Simulation summary

We ran DFT-PBEsol on CCTO (CaCu$_{3}$Ti$_{4}$O$_{12}$) and found that its volume per atom is 10.0 A^3/atom. Experiment gives it a volume of 10.01 Å³/atom (diffraction).